Simulation summary

Calculations on KBiTe₂ (No. 160) (3 GPa) with AM05 yield a calculated smallest direct gap of 1.485 eV. Calculations on B₄PAsSb₂ (No. 160) with DFT (PBEsol) (remark: doubtful) yield a mean electronic relative permittivity of 10.68 and a long-wavelength refractive index (mean over directions) of 3.268. With r2SCAN meta-GGA, we obtain for MgZnHg₄Se₄Te₂ (No. 8) (4 GPa) (remark: without LO-TO splitting) a highest zone-center phonon frequency of 305 cm⁻¹. Calculations on YRbO₂ (No. 166) with DD-RSH-CAM yield a reflectance at 589 nm of 7.417 %, a refractive index at 589 nm of 1.749, an extinction coefficient at 589 nm of 0.000, a refractive index at 193 nm of 1.964 and an extinction coefficient at 193 nm of 0.095. With SCAN+rVV10, we obtain for Li₂CN₂ (dilithium cyanamide) (No. 166) a calculated smallest direct gap of 4.670 eV. With HSE06 hybrid DFT, we obtain for BaRh3Al2 (P6/mmm) a calculated band gap of 0.0 eV. With DFT-LDA, we obtain for SrAu2Te2 (P-3m1) a formation energy of -0.6 eV per atom. With PET-MAD-S 1.6+D3(BJ) (machine-learned potential), we obtain for ZnAl2Se4 (I-42m) (+2% biaxial strain in the (110) plane) a volume of 24 Å³ per atom. When unstrained ZnAl2Se4 (I-4) is measured, the volume is 23.58 Å³/atom (diffraction). Calculations on rock-salt cadmium(II) selenide ((001) biaxial strain, ε = +2%) with MS-B86bl yield a volume of 24 Å³ per atom. Experiment gives unstrained CdSe (P63mc) a volume of 28.05 Å³/atom (diffraction). Calculations on TaRhCoZn (No. 119) with optB86b-vdW yield a formation energy of -0.4 eV per atom. With DFT (PBEsol), we obtain for CaLi₂AlS₄ (No. 121) a volume of 19 Å³ per atom. Calculations on chalcopyrite beryllium silicon nitride (7.5 GPa) with HSE06 hybrid DFT yield a calculated smallest direct gap of 4.894 eV. With DFT-LDA, we obtain for rock-salt tin(II) selenide (uniaxial strain ∥ [110]: -1.2%) a volume of 25 Å³ per atom. Experiment gives unstrained SnSe (Fm-3m) a volume of 27.27 Å³/atom (diffraction). With WC, we obtain for MgTiPtZn (No. 216) a volume of 15 Å³ per atom. With MACE-MPA-0 (machine-learned potential), we obtain for K₂Bi₂O₅ (No. 1) a shear modulus (Hill average) of 13.51 GPa, a Young's modulus (Hill average) of 34.03 GPa, a highest zone-centre vibration of the computed cell of 561.7 cm⁻¹, a Poisson's ratio (Hill average) of 0.260, a longitudinal speed of sound in a polycrystal of 2.871 km/s and a transverse speed of sound in a polycrystal of 1.636 km/s. Calculations on Lu2S (P4/nmm) with MACE-MPA-0 (machine-learned potential) yield a bulk modulus of 64 GPa. Calculations on NbCoGa2 (P4/mmm) (-3% uniaxial strain along [100]) with DFT (PBEsol) yield a net magnetic moment of 0.1 μB per atom. With SevenNet-l3i5 (machine-learned potential), we obtain for K₂TlAsF₆ (No. 146) a formation energy of -2.4 eV per atom. Calculations on PbTe₂ (No. 140) (under +4.5% shear between [110] and [001]) with DFT-LDA yield a calculated band gap of 0.0 eV. Calculations on WV₂C₂ (No. 166) (at the lattice parameters of TiV₂C₂) with SevenNet-l3i5 (machine-learned potential) (remark: without LO-TO splitting) yield a highest zone-center phonon frequency of 484 cm⁻¹. With DFT (PBEsol), we obtain for LiCaRuGa₃ (No. 160) ((0001) biaxial strain, ε = -0.75%) (remark: without LO-TO splitting) a highest zone-center phonon frequency of 344 cm⁻¹. With HSE03, we obtain for Pd₂AgZn (No. 123) a density of states within about 0.2 eV of the Fermi level of 0.205 states/eV per atom, a mean Fermi velocity of 10.41 10⁵ m/s, a shear modulus (Hill average) of 44.04 GPa, a Young's modulus (Hill average) of 118.6 GPa, an elastic constant C11 of 173.4 GPa and an elastic constant C12 of 93.27 GPa. Calculations on Ca2MoO5 (C2) (at 9 GPa) with HSE06 hybrid DFT yield a lattice constant a of 10.05 Å, a lattice constant b of 4.177 Å, a lattice constant c of 6.310 Å, a density of 3.880 g/cm³, a mean distance to the nearest neighbour of 1.917 Å and a shortest distance from Ca to its first shell of neighbours of 2.197 Å. Calculations on MgCdZn3Se5 (R3m) (on the lattice of MgCdZn3S5) with DSH yield a calculated smallest direct gap of 3.018 eV. With optB88-vdW, we obtain for C54 titanium disilicide ((100) biaxial strain, ε = +1.6%) a density of states within about 0.2 eV of the Fermi level of 0.391 states/eV per atom. With DFT (PBEsol), we obtain for CeTeH (No. 194) (remark: without LO-TO splitting) a highest zone-center phonon frequency of 925 cm⁻¹. Calculations on La₄Ag₂O (No. 139) with HSE06 hybrid DFT yield a bulk modulus of 59 GPa. Calculations on AlZn₃ (No. 166) with HSE06 hybrid DFT (remark: doubtful: it relaxed to a cell whose proportions differ from the given one's by over 8%) yield a formation energy of 0.0 eV per atom. Calculations on Ta₂NbAsSb₂ (No. 38) with DFT (PBEsol) yield a volume of 19 Å³ per atom. With LDA (VWN), we obtain for WNbCSi (No. 25) a density of states within about 0.2 eV of the Fermi level of 0.475 states/eV per atom and a mean Fermi velocity of 3.841 10⁵ m/s. With DFT-LDA, we obtain for Ra₂ZnTeO₆ (No. 225) (remark: without LO-TO splitting) a highest zone-center phonon frequency of 655 cm⁻¹. Calculations on Na₄RaP₂ (No. 166) (uniaxial strain ∥ [11̄00]: -1%) with r2SCAN meta-GGA (remark: without LO-TO splitting) yield a highest zone-center phonon frequency of 249 cm⁻¹.